Calculated properties

According to DFT-r2SCAN, Fe₅Co₂ in #166 has an average volume per atom of 11.5 Å3/atom.

At the DFT-r2SCAN level, Mn₂VGa in #225 shows an average volume per atom of 13.8 Å3/atom. Experiment gives Mn2VGa (Fm-3m) a volume of 14.15 Å³/atom (diffraction).

According to DFT-r2SCAN, Ba2Zn7F18 in P-1 has an average volume per atom of 12.6 Å3/atom. Experiment gives Ba2Zn7F18 (P-1) a volume of 12.68 Å³/atom (diffraction).

According to DFT-r2SCAN, Ho₃Au₃Sb₄ in #220 has an average volume per atom of 23.9 Å3/atom.

According to DFT-r2SCAN, Sr₄Ag₃Zn in #25 has an average volume per atom of 31.6 Å3/atom.

At the DFT-r2SCAN level, AcIn₅ in #191 shows an average volume per atom of 27.8 Å3/atom.

According to HSEsol, Mg2CdSe3 in Cmc21 has an average volume per atom of 26.5 Å3/atom.

At the DFT-r2SCAN level, Pd₁₃B₂ in #2 shows an average volume per atom of 14.1 Å3/atom.

At the DFT-PBEsol level, Sc₄Mg₃Zn in #123 shows an average volume per atom of 21.4 Å3/atom.

At the DFT-r2SCAN level, Sc₄AsS₃ in #139 shows an average volume per atom of 18.5 Å3/atom.

At the r2SCAN+U level, NiMnIn2O6 in P21/c shows an average volume per atom of 10.4 Å3/atom.

At the DFT-HSE06 level, AgIn₂SbTe₂ in #119 shows an average volume per atom of 34.5 Å3/atom.

According to r2SCAN+rVV10, SnO(SO₄) in #15 has an average volume per atom of 12.9 Å3/atom.

At the r2SCAN+rVV10 level, In₃AlP₄ in #121 shows an average volume per atom of 24.1 Å3/atom.

According to r2SCAN+rVV10, Cs₂HgAsBr₆ in #225 has an average volume per atom of 33.9 Å3/atom.

At the DFT-r2SCAN level, Mg2Sn3O8 in P63mc shows an average volume per atom of 12.1 Å3/atom.

According to DFT-PBEsol, YGe₂ in #65 has an average volume per atom of 20.6 Å3/atom.

According to DFT-r2SCAN, AgCuCdSiTe4 in I-4 has an average volume per atom of 29.7 Å3/atom.

At the DFT-r2SCAN level, LaPt₂Al₂ in #129 (nonmagnetic calculation) shows an average volume per atom of 19.6 Å3/atom.

According to r2SCAN0, lithium hexafluorogermanate in #136 has an average volume per atom of 9.9 Å3/atom. In experiments on Li2GeF6 (P321), the volume is 10.48 Å³/atom (diffraction).

According to r2SCAN+U, Mg4FeO5 in C2/m has an average volume per atom of 9.5 Å3/atom.

According to r2SCAN+rVV10, AlB2-type magnesium diboride has an average volume per atom of 9.5 Å3/atom. In experiments on it, the volume is 9.68 Å³/atom (diffraction).

At the r2SCAN+rVV10 level, Ga₄Bi₃As in #215 shows an average volume per atom of 29.1 Å3/atom.

At the DFT-r2SCAN level, Ta₂GeC in #194 shows an average volume per atom of 14.1 Å3/atom.

At the r2SCAN+rVV10 level, Ag2TeS in Cmc21 shows an average volume per atom of 24.2 Å3/atom.

According to DFT-r2SCAN, Ti5Tl in Cmmm has an average volume per atom of 18.1 Å3/atom.

At the DFT-r2SCAN level, Fe2P-type dinickel phosphide shows an average volume per atom of 10.9 Å3/atom. As measured, it has a volume of 11.17 Å³/atom (diffraction).

According to DFT-r2SCAN, PuNi₄ in #12 has an average volume per atom of 13.6 Å3/atom. When it is measured, the volume is 13.89 Å³/atom (diffraction).

At the r2SCAN+rVV10 level, BaAlGeF in #129 shows an average volume per atom of 21.8 Å3/atom.

According to HSE06+D3, GaSeCl in #58 has an average volume per atom of 24.5 Å3/atom.

At the r2SCAN+rVV10 level, Th₂Zn₂Te in #166 shows an average volume per atom of 25.7 Å3/atom.

According to r2SCAN+rVV10, Tl₂Re₃S₆ in #15 has an average volume per atom of 21.5 Å3/atom.